Calculations on Cu2MgSnTe4 [I-42m] with DFT-HSE06 yield a theoretical band gap Eg of 0.89 eV. Calculations on PrRu4As12 [Im-3] with DFT-r2SCAN yield a cell volume per atom of 18.3 Å³ per atom. With DFT-r2SCAN, we obtain for the (110) facet of Ti2IrB2 [Pnnm] a work function of 4.23 eV. Calculations on Ga7AsSe20 [Cm] with G0W0 with spin-orbit coupling yield a theoretical band gap Eg of 1.76 eV. With r²SCAN+rVV10, we obtain for an Ag interstitial defect in Ga2BiP [I-42d] (remark: sensitive to the k-mesh, may include the filling of a band) a binding energy (BE) of one additional Ag atom of -2.11 eV. With band alignment in G0W0 (on r²SCAN's bands), we obtain for the (001) surface of anti-Ruddlesden-Popper Ca4Sb2O [I4/mmm] an E_vac − E_VBM (G0W0, lowest-energy surface) of 4.72 eV and a G0W0 electron affinity of 2.58 eV. Calculations on MnTiSe4 [P2/m] with r²SCAN+U+rVV10 yield a bulk modulus B of 36 GPa. Calculations on BaTi4O9 [Pmmn] with DD-RSH-CAM with spin-orbit coupling yield a theoretical lowest direct band-to-band transition energy minus band gap in DD-RSH-CAM of 0.26 eV. With DFT-PBEsol, we obtain for the (211) facet of CdRh2O4 [Fd-3m] a surface energy γ of 1.56 J m-2. With r²SCAN+rVV10, we obtain for the (100) facet of TaSe3 [P2_1/m] a surface energy γ of 0.32 J m-2. With r²SCAN+rVV10, we obtain for Cu2SiTe3 [Cc] (remark: another defect is cheaper) an energy cost of the most favourable interchange of two atoms of different species of 1.28 eV. Calculations on NiSnF4 [P-1] with r²SCAN+U yield a ΔEf of -2.34 eV per atom. Calculations on the (001) facet of CsGaH3 [C2/m] with DFT-r2SCAN yield a surface energy γ of 0.13 J m-2. With r²SCAN+rVV10, we obtain for Li4Ca2MgSi2N6 [C2/m] a bulk modulus B of 112 GPa. Calculations on Na6ScTa3Si6O24 [P1] with r²SCAN+rVV10 yield a cell volume per atom of 12.7 Å³ per atom. Calculations on Cu2InBSe4 [I-42m] with r²SCAN+rVV10 yield a mass per unit volume of 5.86 g/cm3, an E_hull (compound itself excluded from the hull) of 39 meV per atom and a cohesive energy (E_coh) of 3.83 eV per atom. Calculations on the (100) facet of Ba3B2N4 [P2_12_12_1] with r²SCAN+rVV10 yield a surface energy γ of 0.85 J m-2. Calculations on a Cl interstitial defect in ordered In1.5Ga0.5O3 [R-3] with the study of a defect (r²SCAN, against HSE06's band edges, with one trapped carrier's self-interaction removed) yield a mid-gap defect formation energy in the most favourable chemical-potential limit of 4.44 eV and a ΔEf of the interstitial (EF at mid-gap, μ of the pure element) of 3.24 eV. Calculations on PbSeO3 [P21/m] with DFT-r2SCAN yield a CBM effective mass of 0.56 m_0. With the study of a defect (r²SCAN, against HSE06's band edges), we obtain for interstitial F in LuBi3O6 [R-3] a mid-gap defect formation energy in the most favourable chemical-potential limit of 0.06 eV and a ΔEf of the interstitial (EF at mid-gap, μ of the pure element) of -3.29 eV. Calculations on TiMo2AlC2 [P63/mmc] with DFT-PBEsol yield a net magnetization of 0.00 μB per atom. With r²SCAN+rVV10, we obtain for Au3Pb2 [P-3m1] a mass per unit volume of 14.08 g/cm3, an E_hull (compound itself excluded from the hull) of 59 meV per atom, a cohesive energy (E_coh) of 3.53 eV per atom and a density of states at the Fermi level of 0.37 per eV per atom. With DFT-r2SCAN, we obtain for skutterudite CoAs3 a cell volume per atom of 17.2 Å³ per atom. Experiment gives it a volume of 17.26 Å³/atom (diffraction). Calculations on Cu48GaSn15 [Fmm2] with DFT-r2SCAN yield a net magnetization of 0.00 μB per atom.